* KHgScTe3 (R3m): r2SCAN+rVV10 average volume per atom 33.0 Å3/atom
* HfZrSiO₆ (C2/c, no. 15): DFT-PBE average volume per atom 12.1 Å3/atom
* La₃BeCrS₇ (P6₃, no. 173): DFT-r2SCAN maximal altermagnetic spin-splitting energy 0.07 eV, energy of the lowest non-altermagnetic order relative to the lowest altermagnetic order 0.1 meV per magnetic atom
* Na3Ag2Cu(CN)6 (C2/m): DFT-HSE06 computed band-gap energy 3.54 eV
* cubic double perovskite Cs₂AgInBr₆: optB86b-vdW ΔE_f -1.20 eV/atom
* YIrSi (P213): DFT-PBE computed band-gap energy 0.00 eV [measured: YIrSi (Pnma): band gap 0 eV (a metal, no gap)]
* Ca₂Mn₂SnGe (P4mm, no. 99): r2SCAN+rVV10 highest magnetic moment on any atom 3.97 μB, J_s 0.00 T, lowest energy among non-FM spin configurations, referenced to FM -268 meV per magnetic atom
* NaV₂HO₂ (P3̄m1, no. 164): DFT-r2SCAN energy above the convex hull of competing phases 15 meV/atom, DOS at the Fermi level 0.15 per eV per atom
* La2LuCl9 (Cmcm): DFT-HSE06 net spin moment 0.00 μB per atom
* CsKTe (Pbca, no. 61): DFT-r2SCAN net spin moment 0.00 μB per atom
* CsCoFeO₄ (I4̄, no. 82): r2SCAN+U+rVV10 D_calc 3.80 g/cc
* Sr₃MnN₃ (P6₃/m, no. 176): DFT-r2SCAN average volume per atom 19.0 Å3/atom
* cubic CsLiMoO₄: r2SCANh average volume per atom 21.2 Å3/atom
* Na₂Cd₂O₃ (Imma, no. 74): r2SCAN+U ΔE_f -1.35 eV/atom
* KTl2PdCl5 (Imm2): r2SCAN+rVV10 D_calc 4.80 g/cc, cohesive energy of the solid 3.11 eV/atom
* Cu₂ICl (P4̄m2, no. 115): r2SCAN+rVV10 net spin moment 0.00 μB per atom
* CsCu₃O₄ (P4/mmm, no. 123): DFT-r2SCAN net spin moment 0.00 μB per atom
* Na2CuBe3P3 (P-6m2): r2SCAN+rVV10 ΔE_f -0.41 eV/atom
* MnVO₄ (Imma, no. 74): r2SCAN+U D_calc 4.46 g/cc, energy above the convex hull of competing phases 5 meV/atom
* BaZnSb (P6̄2m, no. 189): DFT-r2SCAN average volume per atom 31.5 Å3/atom
* antiperovskite Mn₄N: DFT-r2SCAN D_calc 6.19 g/cc, energy above the convex hull of competing phases -18 meV/atom, cohesive energy of the solid 3.85 eV/atom, DOS at the Fermi level 0.44 per eV per atom [measured: density 6.76 g/cm³ (X-ray)]
* AuBe₂N (P3m1, no. 156): DFT-r2SCAN net spin moment 0.00 μB per atom
* KZrS₂ (P3̄m1, no. 164): DFT-r2SCAN ΔE_f -1.72 eV/atom
* LaAsTe (Pnma, no. 62): r2SCAN+rVV10 ΔE_f -1.48 eV/atom
* Cs₃TlTeS (P1̄, no. 2): DFT-PBE average volume per atom 47.5 Å3/atom
* LaCeSc2O6 (Pmc21): r2SCAN+U ΔE_f -3.91 eV/atom
* CeGdAu (Pnma): DFT-r2SCAN computed band-gap energy 0.00 eV
* Ba₃Ir(CN)₃ (P6̄, no. 174): DFT-r2SCAN average volume per atom 21.9 Å3/atom
* KMn₃O₆ (P2₁/m, no. 11): DFT-r2SCAN ΔE_f -2.08 eV/atom
* NaCuHfSe₃ (Cmcm, no. 63): DFT-HSE06 computed direct gap E_g^dir 1.09 eV, computed band gap including spin-orbit coupling 0.97 eV [measured: NaCuHfSe3 (P21/m): band gap 1.3 eV (powder, diffuse reflectance)]
* Mn2O3(OH) (P21/m): r2SCAN+rVV10 D_calc 4.54 g/cc, cohesive energy of the solid 4.82 eV/atom
* zinc-blende FeN: DFT-PBEsol D_calc 6.38 g/cc, DOS at the Fermi level 0.62 per eV per atom